| Compound | Symmetry | Method | Remark | Result | measured |
|---|---|---|---|---|---|
| CsKLi4AsP | Pmm2 | PET-MAD-S 1.6+D3(BJ) (machine-learned potential) | - | polycrystalline shear modulus in the Voigt-Reuss-Hill approximation 14.99 GPa; isotropic Young's modulus in the Voigt–Reuss–Hill (VRH) scheme 36.66 GPa; ν (Hill average) 0.223; isotropic aggregate VP 3.957 km/s; polycrystalline shear wave velocity 2.364 km/s; Debye characteristic temperature from elastic data 271.4 K | - |
| H1 Li1 Pd2 | Fd-3m | PBEsol | - | polycrystalline shear modulus in the Voigt-Reuss-Hill approximation 12.58 GPa; isotropic Young's modulus in the Voigt–Reuss–Hill (VRH) scheme 35.93 GPa; second-order elastic constant C11 98.75 GPa; second-order elastic constant C12 76.49 GPa; second-order elastic constant C44 13.64 GPa; ν (Hill average) 0.429 | - |
| Ba2 O6 Sn1 Zr1 | I4/m | PBEsol | - | polycrystalline shear modulus in the Voigt-Reuss-Hill approximation 93.95 GPa; isotropic Young's modulus in the Voigt–Reuss–Hill (VRH) scheme 235.4 GPa; second-order elastic constant C11 280.1 GPa; second-order elastic constant C12 102.8 GPa; second-order elastic constant C13 91.23 GPa | - |
| Bi1 La1 O4 | C2/c | MACE-MPA-0+D3(BJ) (machine-learned potential) | - | polycrystalline shear modulus in the Voigt-Reuss-Hill approximation 49.76 GPa; isotropic Young's modulus in the Voigt–Reuss–Hill (VRH) scheme 130.5 GPa; ν (Hill average) 0.311; isotropic aggregate VP 4.872 km/s; polycrystalline shear wave velocity 2.552 km/s; Debye characteristic temperature from elastic data 345.2 K | - |
| NaYOsH6 | F-43m | PET-MAD-S 1.6 (machine-learned potential) | - | polycrystalline shear modulus in the Voigt-Reuss-Hill approximation 42.07 GPa; isotropic Young's modulus in the Voigt–Reuss–Hill (VRH) scheme 104.7 GPa; second-order elastic constant C11 129.2 GPa; second-order elastic constant C12 37.85 GPa; second-order elastic constant C44 39.81 GPa; ν (Hill average) 0.244 | - |
| Cl6 Cs1 Mg1 Sb1 | P312 | PET-OMat-S (machine-learned potential) | - | polycrystalline shear modulus in the Voigt-Reuss-Hill approximation 5.40 GPa; isotropic Young's modulus in the Voigt–Reuss–Hill (VRH) scheme 14.36 GPa; second-order elastic constant C11 27.11 GPa; second-order elastic constant C12 14.96 GPa; second-order elastic constant C13 8.99 GPa; second-order elastic constant C33 14.95 GPa | - |
| C1 Ga2 Sc6 | Fm-3m | PBEsol | - | polycrystalline shear modulus in the Voigt-Reuss-Hill approximation 58.50 GPa; isotropic Young's modulus in the Voigt–Reuss–Hill (VRH) scheme 141.4 GPa; second-order elastic constant C11 147.2 GPa; second-order elastic constant C12 47.68 GPa; second-order elastic constant C44 65.19 GPa; ν (Hill average) 0.208 | - |
| Na2 S2 Se1 Te1 Y2 | Amm2 | MACE-MPA-0 (machine-learned potential) | - | polycrystalline shear modulus in the Voigt-Reuss-Hill approximation 29.49 GPa; isotropic Young's modulus in the Voigt–Reuss–Hill (VRH) scheme 73.69 GPa; highest phonon frequency at q = 0 for the cell used in the calculation 284.6 cm-1; ΔE_mix vs. Cmmm YNaSSe and Cmmm YNaSTe 2.490 meV atom⁻¹; ν (Hill average) 0.249; isotropic aggregate VP 4.683 km/s | - |
| V8Pd | I4/mmm | MACE-MPA-0 (machine-learned potential) | - | polycrystalline shear modulus in the Voigt-Reuss-Hill approximation 50.54 GPa; isotropic Young's modulus in the Voigt–Reuss–Hill (VRH) scheme 139.1 GPa; second-order elastic constant C11 278.8 GPa; second-order elastic constant C12 146.1 GPa; second-order elastic constant C13 143.8 GPa; second-order elastic constant C33 261.6 GPa | - |
| Hf2 Rh3 Y1 | P4/mmm | PET-OMat-S (machine-learned potential) | - | polycrystalline shear modulus in the Voigt-Reuss-Hill approximation 41.49 GPa; isotropic Young's modulus in the Voigt–Reuss–Hill (VRH) scheme 113.1 GPa; second-order elastic constant C11 176.6 GPa; second-order elastic constant C12 126.5 GPa; second-order elastic constant C13 105.2 GPa; second-order elastic constant C33 216.2 GPa | - |
| Ag1 B1 O4 Si1 | I-4 | MACE-MPA-0 (machine-learned potential) | - | polycrystalline shear modulus in the Voigt-Reuss-Hill approximation 48.58 GPa; isotropic Young's modulus in the Voigt–Reuss–Hill (VRH) scheme 128.5 GPa; second-order elastic constant C11 207.2 GPa; second-order elastic constant C12 62.59 GPa; second-order elastic constant C13 92.88 GPa; second-order elastic constant C33 172.2 GPa | - |
| As1 Ba1 Li1 | P4/nmm | SevenNet-l3i5 (machine-learned potential) | - | polycrystalline shear modulus in the Voigt-Reuss-Hill approximation 15.28 GPa; isotropic Young's modulus in the Voigt–Reuss–Hill (VRH) scheme 38.24 GPa; second-order elastic constant C11 54.69 GPa; second-order elastic constant C12 17.34 GPa; second-order elastic constant C13 15.53 GPa; second-order elastic constant C33 32.13 GPa | - |
| Ag2La3In | P4/mmm | SevenNet-0 (machine-learned potential) | - | polycrystalline shear modulus in the Voigt-Reuss-Hill approximation 8.18 GPa; isotropic Young's modulus in the Voigt–Reuss–Hill (VRH) scheme 23.21 GPa; second-order elastic constant C11 55.36 GPa; second-order elastic constant C12 42.12 GPa; second-order elastic constant C13 44.82 GPa; second-order elastic constant C33 54.26 GPa | - |
| Ca2 O4 Pd1 | Cmmm | SevenNet-l3i5 (machine-learned potential) | - | polycrystalline shear modulus in the Voigt-Reuss-Hill approximation 48.52 GPa; isotropic Young's modulus in the Voigt–Reuss–Hill (VRH) scheme 124.3 GPa; ν (Hill average) 0.281; isotropic aggregate VP 6.301 km/s; polycrystalline shear wave velocity 3.480 km/s; Debye characteristic temperature from elastic data 469.9 K | - |
| Sn7SSe5Te | R3m | PBEsol | - | polycrystalline shear modulus in the Voigt-Reuss-Hill approximation 31.10 GPa; isotropic Young's modulus in the Voigt–Reuss–Hill (VRH) scheme 78.44 GPa; second-order elastic constant C11 95.41 GPa; second-order elastic constant C12 28.18 GPa; second-order elastic constant C13 42.27 GPa; second-order elastic constant C33 76.58 GPa | - |
| Cu1 Pd1 | R-3m | PET-OMAD-S (machine-learned potential) | - | polycrystalline shear modulus in the Voigt-Reuss-Hill approximation 62.89 GPa; isotropic Young's modulus in the Voigt–Reuss–Hill (VRH) scheme 168.2 GPa; highest phonon frequency at q = 0 for the cell used in the calculation 247.3 cm-1; energy relative to the CsCl-type phase 19.13 meV atom⁻¹; ν (Hill average) 0.337; isotropic aggregate VP 4.876 km/s | - |
| alpha-Sr | - | PBEsol | - | polycrystalline shear modulus in the Voigt-Reuss-Hill approximation 5.66 GPa; isotropic Young's modulus in the Voigt–Reuss–Hill (VRH) scheme 14.73 GPa; second-order elastic constant C11 15.07 GPa; second-order elastic constant C12 11.02 GPa; second-order elastic constant C44 10.91 GPa; ν (Hill average) 0.301 | shear modulus = 6.03 GPa (α (A1), 298 K), Young's modulus = 15.7 GPa (α (A1), 298 K), C11 = 17 GPa (from measured phonon spectra), C12 = 12.04 GPa (from measured phonon spectra), C44 = 9.9 GPa (from measured phonon spectra), Poisson's ratio = 0.28 (fcc, polycrystal) |
| Cu3 In2 | P-3m1 | MACE-MPA-0 (machine-learned potential) | - | polycrystalline shear modulus in the Voigt-Reuss-Hill approximation 13.66 GPa; isotropic Young's modulus in the Voigt–Reuss–Hill (VRH) scheme 38.78 GPa; second-order elastic constant C11 106.0 GPa; second-order elastic constant C12 78.08 GPa; second-order elastic constant C13 56.39 GPa; second-order elastic constant C33 130.2 GPa | - |
| K2In2SiGe3O12 | P1 | PBEsol | - | polycrystalline shear modulus in the Voigt-Reuss-Hill approximation 46.88 GPa; isotropic Young's modulus in the Voigt–Reuss–Hill (VRH) scheme 120.4 GPa; highest phonon frequency at q = 0 for the cell used in the calculation 956.1 cm-1; ΔE_mix vs. C2/c KInGe2O6 and C2/c KInSi2O6 2.625 meV atom⁻¹; ν (Hill average) 0.284; isotropic aggregate VP 5.748 km/s | - |
| Al1 Co1 Mn1 Ru1 | F-43m | HSE06 | doubtful | polycrystalline shear modulus in the Voigt-Reuss-Hill approximation 71.18 GPa; isotropic Young's modulus in the Voigt–Reuss–Hill (VRH) scheme 180.8 GPa; second-order elastic constant C11 196.6 GPa; second-order elastic constant C12 98.26 GPa; second-order elastic constant C44 91.24 GPa; ν (Hill average) 0.270 | - |
| Br8 Ti1 Zr1 | P2 | MACE-MPA-0+D3(BJ) (machine-learned potential) | - | polycrystalline shear modulus in the Voigt-Reuss-Hill approximation 7.18 GPa; isotropic Young's modulus in the Voigt–Reuss–Hill (VRH) scheme 18.17 GPa; ν (Hill average) 0.266 | - |
| In2 Nb1 O8 V1 | P2 | r2SCAN | - | polycrystalline shear modulus in the Voigt-Reuss-Hill approximation 59.32 GPa; isotropic Young's modulus in the Voigt–Reuss–Hill (VRH) scheme 160.2 GPa; highest phonon frequency at q = 0 for the cell used in the calculation 818.0 cm-1; ν (Hill average) 0.351; isotropic aggregate VP 6.568 km/s; polycrystalline shear wave velocity 3.148 km/s | - |
| Al1 As1 H1 Na1 | P63mc | PBEsol | - | polycrystalline shear modulus in the Voigt-Reuss-Hill approximation 25.13 GPa; isotropic Young's modulus in the Voigt–Reuss–Hill (VRH) scheme 61.48 GPa; second-order elastic constant C11 98.32 GPa; second-order elastic constant C12 30.26 GPa; second-order elastic constant C13 17.26 GPa | - |
| Co1 Ni1 Re4 Sn6 | Immm | SevenNet-0 (machine-learned potential) | - | polycrystalline shear modulus in the Voigt-Reuss-Hill approximation 19.51 GPa; isotropic Young's modulus in the Voigt–Reuss–Hill (VRH) scheme 55.33 GPa; highest phonon frequency at q = 0 for the cell used in the calculation 206.3 cm-1; ν (Hill average) 0.418; isotropic aggregate VP 3.570 km/s; polycrystalline shear wave velocity 1.337 km/s | - |
| Li6 Lu1 Sb4 Y1 | C2/m | PET-OMAD-S (machine-learned potential) | - | polycrystalline shear modulus in the Voigt-Reuss-Hill approximation 29.28 GPa; isotropic Young's modulus in the Voigt–Reuss–Hill (VRH) scheme 72.24 GPa; ν (Hill average) 0.234; isotropic aggregate VP 3.961 km/s; polycrystalline shear wave velocity 2.335 km/s; Debye characteristic temperature from elastic data 281.8 K | - |
| Cs1 K2 P1 | Fm-3m | BEEF-vdW | - | polycrystalline shear modulus in the Voigt-Reuss-Hill approximation 5.76 GPa; isotropic Young's modulus in the Voigt–Reuss–Hill (VRH) scheme 15.17 GPa; second-order elastic constant C11 20.91 GPa; second-order elastic constant C12 10.18 GPa; second-order elastic constant C44 6.04 GPa | - |
| Au2 Co2 Mo1 | P-3m1 | EAM (force field) | - | polycrystalline shear modulus in the Voigt-Reuss-Hill approximation 35.84 GPa; isotropic Young's modulus in the Voigt–Reuss–Hill (VRH) scheme 99.72 GPa; second-order elastic constant C11 211.2 GPa; second-order elastic constant C12 140.1 GPa; second-order elastic constant C13 110.2 GPa; second-order elastic constant C33 233.1 GPa | - |
| Hf2 In1 N1 | P63/mmc | PET-OMat-S (machine-learned potential) | - | polycrystalline shear modulus in the Voigt-Reuss-Hill approximation 81.09 GPa; isotropic Young's modulus in the Voigt–Reuss–Hill (VRH) scheme 203.8 GPa; second-order elastic constant C11 248.6 GPa; second-order elastic constant C12 79.48 GPa; second-order elastic constant C13 95.99 GPa; second-order elastic constant C33 218.2 GPa | - |
| Hf1 N2 Sc2 | R-3m | PET-MAD-S 1.6 (machine-learned potential) | - | polycrystalline shear modulus in the Voigt-Reuss-Hill approximation 77.34 GPa; isotropic Young's modulus in the Voigt–Reuss–Hill (VRH) scheme 194.0 GPa; second-order elastic constant C11 310.7 GPa; second-order elastic constant C12 67.72 GPa; second-order elastic constant C13 42.73 GPa; second-order elastic constant C33 264.0 GPa | - |
| Ir1 Sr2 Zn1 | Amm2 | PET-MAD-S 1.6 (machine-learned potential) | - | polycrystalline shear modulus in the Voigt-Reuss-Hill approximation 23.02 GPa; isotropic Young's modulus in the Voigt–Reuss–Hill (VRH) scheme 56.15 GPa; ν (Hill average) 0.220; isotropic aggregate VP 3.152 km/s; polycrystalline shear wave velocity 1.889 km/s; Debye characteristic temperature from elastic data 205.3 K | - |
| Ag2 Mo1 Ta4 W1 | Amm2 | PET-OMAD-S (machine-learned potential) | - | polycrystalline shear modulus in the Voigt-Reuss-Hill approximation 55.83 GPa; isotropic Young's modulus in the Voigt–Reuss–Hill (VRH) scheme 153.3 GPa; ν (Hill average) 0.373; isotropic aggregate VP 4.286 km/s; polycrystalline shear wave velocity 1.929 km/s; Debye characteristic temperature from elastic data 252.6 K | - |
| Au3 Y2 Zn1 | R-3m | MACE-MPA-0 (machine-learned potential) | - | polycrystalline shear modulus in the Voigt-Reuss-Hill approximation 25.35 GPa; isotropic Young's modulus in the Voigt–Reuss–Hill (VRH) scheme 68.60 GPa; second-order elastic constant C11 114.6 GPa; second-order elastic constant C12 61.00 GPa; second-order elastic constant C13 54.93 GPa; second-order elastic constant C33 128.7 GPa | - |